Q: What does r2SCAN with independent particles and G0W0's gap, at long wavelengths give for cristobalite-like boron phosphate (r²SCAN-relaxed geometry)?
A: The index of refraction (n) is 1.53 and the birefringence Δn is 0.0114.
In the lab, it shows a refractive index of 1.597 (high-cristobalite type, at 589 nm, mean index) and a size of the birefringence of 0.0056 (at 589 nm).

Task: estimate the r2SCAN with independent particles and G0W0's gap result for chalcopyrite cadmium germanium phosphide [I-42d] (r²SCAN-relaxed geometry) (remark: at long wavelengths).
Answer: index of refraction (n) 3.18 and birefringence Δn 0.00811
Measurements on CdGeP2 (I-42d) find a refractive index of 3.15 (chalcopyrite, at 10600 nm) and a size of the birefringence of 0.0135 (at 2100 nm, optically positive, prism).

Task: estimate the PBE+D3 result for bismuth magnesium vanadium oxide (BiMg2VO6) [Pnma] (remark: of the electrons alone, at long wavelengths).
Answer: index of refraction (n) 2.01 and birefringence Δn 0.157

Task: estimate the BLYP result for scheelite strontium tungstate [I41/a] (remark: of the electrons alone, at long wavelengths).
Answer: index of refraction (n) 1.83 and birefringence Δn 0.00587
Experiment gives it a refractive index of 1.8853 (scheelite, single crystal, at 589.3 nm, along c, minimum deviation prism).